First-principles data

- Ca2BiCl [P3m1, trigonal]: PET-MAD-S 1.6 (machine-learned potential) compression modulus 25 GPa
- Ba3HfTi2O9 [Pmm2, orthorhombic], +1.6% biaxial strain in (001), no Poisson relaxation: MACE-MPA-0 (machine-learned potential) energy difference ΔE with respect to the unstrained lattice 7.965 meV per atom, average in-plane stress (tensile positive) 5.482 GPa
- Mg5ZnO6 [P31m, trigonal], at p = 15 GPa: HSE06@PBE computed direct band gap 5.207 eV
- MgTaInC [P-6m2, hexagonal]: SevenNet-l3i5 (machine-learned potential) second-order elastic constant C44 14.11 GPa, ν_H 0.346, polycrystalline P-wave velocity 4.155 km s⁻¹, isotropic aggregate V_S 2.015 km s⁻¹, elastic Debye temperature θ_D 263.4 K
- wurtzite SiC, ε = -3% along [1-100], all other strain components zero: GLLB-SC computed band gap 3.45 eV [expt.: unstrained SiC (2H, P63mc): band gap = 3.2 eV]
- Ge3Si3N8 [Pm, monoclinic]: PBE0@PBE computed band gap 5.54 eV
- zinc-blende CdSe [F-43m, cubic], at p = 8 GPa: PET-OMAD-S (machine-learned potential) volume 25.0 Å3/atom [expt.: CdSe (P63mc) at ambient pressure: volume = 28.05 Å³/atom (diffraction)]
- Cd4Hg2SeS5 [P3m1], +4.5% biaxial strain in the (11-20) plane: DFT (PBE) average in-plane stress (tensile positive) 3.422 GPa
- Na5NiSO2 [P4/mmm, tetragonal]: CHGNet 0.3.0 (machine-learned potential) volume 18.9 Å3/atom [expt.: volume = 18.99 Å³/atom (diffraction)]
- RuRh2Co3 [P3m1, trigonal]: LAK net magnetic moment μ 1.02 μB/atom
- Ga4SeS3, free-standing 2D crystal: DFT-LDA CBM effective mass 0.20 m₀
- Bi2Sb2Se3Te3 [R3m, rhombohedral], ε_[1-100] = -2%, uniaxial: PBE+D3(BJ) volume 29.6 Å3/atom
- Pb3Ti2SnO9 [Cm, monoclinic], [001]–[010] shear strain: +1.5%: r2SCAN meta-GGA (remark: doubtful) reciprocal of the direction-averaged inverse hole effective mass 0.662 m₀
- W2Mo2S5Se3 [Pm], +1.2% uniaxial strain along [100]: PBE+D3(BJ) computed direct band gap 1.280 eV
- MoW2S9 [Cmmm, orthorhombic]: PET-MAD-S 1.6 (machine-learned potential) (remark: without LO-TO splitting) maximum zone-center phonon frequency (no LO-TO splitting) 448 1/cm
- Fe2CoNi [Pmmm, orthorhombic]: DFT (PBE) net magnetic moment μ 1.78 μB/atom
- MgZnO2 [Pmc21, orthorhombic], ε_[100] = -2%, uniaxial: rigid-ion Morse (force field) energy difference ΔE with respect to the unstrained lattice 1.441 meV per atom, uniaxial tensile stress (negative in compression) -1.970 GPa
- SnPtS4 [P3m1], -2.4% uniaxial strain along [11-20], other dimensions held: PBE+D3(BJ) energy difference ΔE with respect to the unstrained lattice 6.165 meV per atom, uniaxial tensile stress (negative in compression) -3.982 GPa
- PbCdSnTe4 [R3m, rhombohedral]: rev-vdW-DF2 volume 32.7 Å3/atom
- hexagonal close-packed Pd: EAM (force field) volume 14.7 Å3/atom [expt.: Pd (Fm-3m): volume = 14.71 Å³/atom (diffraction)]
- La2YAlO6 [P-6m2]: r2SCAN meta-GGA density 5.362 g cm⁻³, average distance from each atom to its closest neighbor 2.111 angstrom, cell parameter a 3.811 angstrom, length of lattice vector c 12.06 angstrom, average nearest-neighbor distance at the 5-coordinate Y site 2.208 angstrom
- AgTlGe2O6 [R-3, rhombohedral]: DFT (PBEsol) heat of formation -1.10 eV/atom
- GaScBN3 [P3m1, trigonal]: DFT (PBEsol) computed direct band gap 2.329 eV
- PdSi [P213, cubic]: MACE-MPA-0 (machine-learned potential) volume 14.2 Å3/atom [expt.: PdSi (Pnma): volume = 14.51 Å³/atom (diffraction)]